Calculated properties

At the r²SCAN level, intermetallic Co₅Ni [P4/mmm] shows a bulk modulus of 210 GPa. At the HISS level, intermetallic PdFe₈ [I4/mmm] (remark: doubtful: the cell isn't fully relaxed) shows a net moment of 2.78 μB per atom. At the SevenNet-l3i5 (machine-learned potential) level, Co4Al4SiGe3 [I4mm] shows a bulk modulus of 129 GPa. Experimentally, MoN (P63mc) has a volume of 10.01 Å³/atom (diffraction). According to HSE12s, MoN [P63/mmc] has a volume of 9.7 Å³ per atom.